Calculated properties

CCl3F3Si (space group C2/m, no. 12)
functional: PET-MAD-S 1.6+D3(BJ) (machine-learned potential)
frequency of the lowest Γ-point optical mode (negative values denote imaginary frequencies): 22.76 cm-1

Ba2MoO5 (space group I4mm, no. 107)
functional: TPSS
me*: 3.31 m_e

cinnabar-type mercuric oxide, -1.5% equibiaxial strain in (10-10)
functional: rev-vdW-DF2
atomic volume: 16.4 A^3/atom
measured: unstrained HgO (Imm2): volume = 16.13 Å³/atom (diffraction)

rhombohedral BiAlO3, -1% equibiaxial strain in (11-20)
functional: DFT (r2SCAN)
computed Eg^dir: 3.346 eV

Mn2P (space group P63/mmc)
functional: revTPSS
remark: doubtful: it relaxed to a cell whose proportions differ from the given one's by over 8%
ΔEf: -0.23 eV per atom

CaFePdSi2 (space group I-4m2)
functional: DFT (PBEsol)
ΔEf: -0.66 eV per atom

Ti4GaSiC2 (space group P-6m2, no. 187), lattice parameters set to Ti4CdSiC2 values
functional: AM05
mean density of states in a window of roughly ±0.2 eV centred on EF: 0.396 states/eV per atom

Cd2Sn2TeSSe2 (space group Cm, no. 8)
functional: rev-vdW-DF2
average Cd-site bond length (first coordination sphere): 2.809 angstrom

C4H4Cl2 (space group P-1, no. 2), P = 1.5 GPa
functional: HSE06+D3
me*: 1.02 m_e

ZnSiO3 (zinc metasilicate) (space group Pnma, no. 62)
functional: DFT (PBEsol)
atomic volume: 8.3 A^3/atom
measured: ZnSiO3 (C2/c): volume = 11.05 Å³/atom (diffraction)

Au3Ni5 (space group I-4m2, no. 119), NSP calculation
functional: DFT (PBEsol)
computed E_gap: 0.00 eV

PtCuPTe2 (space group Cmc2_1, no. 36), -2% equibiaxial strain in (100)
functional: DFT (r2SCAN)
cell length a: 4.060 angstrom
unit cell dimension b: 16.99 angstrom
lattice parameter c: 6.127 angstrom
calculated density: 8.562 g/cc
mean distance to the closest neighbouring atom: 2.454 angstrom
shortest bond length from Te to its first coordination sphere: 2.471 angstrom

B7N2P5 (space group I-4m2, no. 119)
functional: LAK
atomic volume: 10.1 A^3/atom

TiRhAuSn (space group F-43m)
functional: hybrid DFT (HSE06)
atomic volume: 16.8 A^3/atom

BiOBr (bismuth oxybromide), two-dimensional (2D) nanosheet
functional: HSE06@PBE
computed E_gap: 3.35 eV

Zr3NbGa2C2 (space group P-3m1), P-3m1 order with 17% unlike pairs
functional: DFT (r2SCAN)
ΔEf: -0.81 eV per atom

Mn3Co4Pt (space group P-4m2, no. 115)
functional: DFT (r2SCAN)
remark: doubtful
cell length a: 3.679 angstrom
lattice parameter c: 7.415 angstrom
calculated density: 9.855 g/cc
mean distance to the closest neighbouring atom: 2.539 angstrom

CoGa2O6 (space group Pnnm, no. 58), AFM stacking of FM (001) layers
functional: BEEF-vdW
mean density of states in a window of roughly ±0.4 eV centred on EF: 0.519 states/eV per atom
largest atomic spin magnetic moment: 1.048 μ_B

Ta2Ir12AlGa (space group I4/mmm, no. 139)
functional: DFT (PBEsol)
calculated density: 20.04 g/cc
mean distance to the closest neighbouring atom: 2.716 angstrom
cell length a: 5.474 angstrom
lattice parameter c: 15.29 angstrom
average distance from the Ir site to its 12 nearest neighbors: 2.726 angstrom

U2Co3Si (space group P6_3/mmc, no. 194), +1.2% equibiaxial strain in (0001)
functional: DFT (r2SCAN)
remark: doubtful
energy relative to the unstrained structure: 3.692 meV/atom
average in-plane stress (σxx + σyy)/2 (tensile > 0): 3.527 GPa

Cs2Na2ZrSe4 (space group C222, no. 21)
functional: TPSS
remark: doubtful: it includes the strain energy of another functional's geometry
ΔEf: -1.33 eV per atom

TeSe (space group Fm-3m, no. 225)
functional: hybrid DFT (HSE06)
remark: doubtful: it includes the strain energy of another functional's geometry
ΔEf: 0.23 eV per atom

BaSnCuSe3 (space group P21/m)
functional: BEEF-vdW
remark: doubtful: it includes the strain energy of another functional's geometry
ΔEf: -0.87 eV per atom

Pb5Te2I6 (space group C2/m, no. 12)
functional: DFT-LDA
me*: 0.47 m_e